First-principles data

Compound; Symmetry; System; Functional; Remark; Result; expt.
ordered In0.25Ga0.25Al0.5N; Cm, #8; neutral Al vacancy (VAl) (site 4 of 4), cell size N_atoms = 32; DFT (r2SCAN); -; largest local magnetic moment (spin contribution) 0.565 μB; -
ordered Ba0.5Ca0.5NbO3; P4mm, #99; -; DFT (PBEsol); -; density of states within about 0.4 eV of the Fermi energy 0.272 states/eV per atom; -
(10-10)-oriented wurtzite silicon carbide surface; -; d_slab = 5.3 Å, hydrogen termination; HSE06@PBE; -; theoretical band-gap energy 4.46 eV; bulk SiC (P63mc): band gap 3.33 eV (optical)
trirutile iron tellurate; -; -; hybrid DFT (HSE06); not the ground state; largest local magnetic moment (spin contribution) 2.603 μB; ordered moment 4.19 μB (for Fe, 4.2 K)
F2HIn; P4/mmm, #123; -; HSE06@PBE; -; "theoretical largest energy gap near the Fermi level 2.272 eV; theoretical energy gap between occupied and unoccupied states 2.272 eV"; -
(110)-oriented tin diselenide surface; I-42d, #122; t_film = 8.2 Å; PW91; -; theoretical band-gap energy 1.13 eV; bulk SnSe2 (P-3m1): band gap 1.21 eV (300 K, piezoreflectance)
Si7Sn5; Cm, #8; -; DFT (PBEsol); -; B0 65 GPa; -
NTe2TiZr; R3m, #160; ultrathin sheet, 3 monolayers; DFT-LDA; -; density of states within about 0.2 eV of the Fermi energy 0.386 states/eV per atom; -
BiInSb2Te6; -; ultrathin sheet; PET-OMAD-S (machine-learned potential); -; "average two-dimensional elastic modulus E2D 45.20 N/m; enthalpy of mixing from the two-dimensional end members BiSbTe3 and InSbTe3 of the same structure type 0.803 meV/atom"; -
BiPt2Sn; P-6m2, #187; -; DFT (PBE); -; atomic volume 22.3 A^3/atom; -
Y2ScInN4; I-4m2; (100) surface, 7.2 Å film; DFT (r2SCAN); -; theoretical minimum vertical band gap 1.516 eV; -
MoCoSi; Pnma; -; DFT (PBE); -; formation enthalpy -0.47 eV atom⁻¹; -
CGe2Si2Sn; P3m1, #156; B replacing Si (BSi) (next to 1 C), doped with 12.5% boron, biaxially strained by -2% in the ordered crystal's own (0001) plane; DFT-LDA; -; theoretical energy gap between occupied and unoccupied states 0.000 eV; -
(311)-oriented sodium telluride surface; Fm-3m, #225; t_film = 8.7 Å; rSCAN; doubtful: it includes the strain energy of another functional's geometry; surface energy γ 0.50 J m⁻²; -
(001)-oriented Ge2Si4Ta3 surface; C2, #5; t_film = 6.7 Å; MACE-MPA-0 (machine-learned potential); -; surface energy γ 1.62 J m⁻²; -
cadmium iodide; R3m, #160; -; HSE06+D3(BJ); -; theoretical band-gap energy 3.24 eV; CdI2 (phase not stated): band gap 3.5 eV
O5SnW; Pmc2_1, #26; -; MACE-MPA-0 (machine-learned potential); doubtful; "Voigt–Reuss–Hill shear modulus 70.76 GPa; modulus of elasticity (Hill average) 183.4 GPa; highest Γ-point phonon frequency of the simulation cell 874.7 cm^-1; Poisson's ratio (Hill) 0.296; longitudinal sound velocity vl (polycrystalline) 6.124 km/s; polycrystalline shear wave velocity 3.296 km/s"; -
MgY2C2; P-6m2; (11-20) surface, 5.6 Å film; PET-OMat-S (machine-learned potential); -; surface energy γ 0.99 J m⁻²; -
ReTi; Cmmm, #65; -; DFT (PBE); -; "cell length a 3.103 Å; b-axis lattice constant 4.554 Å; c 4.317 Å; density 12.74 g/cc; mean nearest-neighbour distance 2.658 Å; shortest interatomic distance 2.658 Å"; -
Si3GeC4; -; sheet; DFT (PBE); -; "mean nearest-neighbour distance 1.801 Å; thickness excluding van der Waals radii 0.000 Å; cell length a 6.281 Å; mean bond length at the Si site for 3-fold coordination 1.796 Å; mean bond length at the Ge site for 3-fold coordination 1.867 Å"; -
(100)-oriented lanthanum ditelluride surface; Pma2, #28; t_film = 15.8 Å; vdW-DF; -; work function Φ 4.28 eV; -
CaZn5B2N6; I4/mmm; -; DFT (PBEsol); doubtful: it includes the strain energy of another functional's geometry; formation enthalpy -0.41 eV atom⁻¹; -
Ag2CuIn8Ni; P422, #89; -; DFT-LDA; doubtful: it includes the strain energy of another functional's geometry; formation enthalpy -0.05 eV atom⁻¹; -
millerite-type nickel selenide; -; -; DFT-LDA; -; density of states within about 0.4 eV of the Fermi energy 0.550 states/eV per atom; -